tetragonal BaTiO3 in P4mm, +1.5% biaxial strain in the (100) plane; PBEsol; ΔE vs. the undeformed cell: 3.822 meV per atom; avg. in-plane stress (+ = tension): 3.226 GPa
Mn3Co3AsSbP in P-6; PET-OMat-S (machine-learned potential); volume per atom: 13.3 Å³/atom
brucite H2MgO2 in #164; rVV10; C33: 76.49 GPa; C44: 28.53 GPa; Poisson's ratio (Voigt–Reuss–Hill average): 0.210 [experimental value: C33 46.3 GPa (brucite, trigonal, single crystal, 300 K, Brillouin scattering), C44 21.7 GPa (brucite, trigonal, single crystal, 300 K, Brillouin scattering)]
rhombohedral ordered ZnSe0.5Te0.5 in #160; PBEsol; lattice parameter along the a axis: 4.145 Å; unit-cell parameter c: 81.08 Å; volumetric mass density: 5.572 g cm⁻³; average distance from each atom to its closest neighbor: 2.502 Å
tetragonal ZnSn3O4 in #99; r²SCAN+D3(BJ); calculated Eg: 1.16 eV
MnVN2Br2 in P-6m2; LDA; density of states within about 0.2 eV of the Fermi energy: 0.569 states/eV per atom; spin polarization ratio near the Fermi energy: 26.87 %; largest single-site spin moment (m_max): 4.096 μB
B1 zirconium carbide; PET-MAD-S 1.6 (machine-learned potential); Hill-averaged shear modulus GH: 155.4 GPa; Hill-averaged Young's modulus: 374.0 GPa; C11: 450.6 GPa; C12: 90.10 GPa; C44: 140.7 GPa [experimental value: shear modulus 164.5 GPa, Young's modulus 380 GPa (face-centred cubic, 293 K), C11 470 GPa (roughly, at room temperature, from phonon dispersion curves), C12 100 GPa (rock salt (B1)), C44 159.3 GPa (rock salt, single crystal)]
hexagonal CaCdGe in #189; r2SCAN; volume per atom: 23.0 Å³/atom
orthorhombic BaSnTi2O7 in #74; PBEsol; formation energy per atom: -2.64 eV/atom
CoPt2NiSi4 in Pm; MS2; density of states within about 0.2 eV of the Fermi energy: 0.288 states/eV per atom
Heusler MnNi2Sn; PBE; density of states within about 0.2 eV of the Fermi energy: 0.655 states/eV per atom; average vF: 4.511 10⁵ m/s; spin polarization ratio near the Fermi energy: -26.71 %; Hill-averaged shear modulus GH: 36.10 GPa; Hill-averaged Young's modulus: 99.79 GPa; C11: 153.7 GPa
tetragonal Sr2RuSnO6 in #87; PBE (remark: not the ground state; doubtful); largest single-site spin moment (m_max): 1.412 μB
orthorhombic Cd3PAs in #67; PBE; formation energy per atom: 0.10 eV/atom
defect chalcopyrite HgIn2Te4 in I-4; LDA; formation energy per atom: -0.29 eV/atom
VSnSe4, two-dimensional crystal; PBEsol; work function: 5.40 eV
trigonal PbSn5C6 in #156; r²SCAN+D3(BJ); hole effective mass (harmonic mean over directions): 0.171 mₑ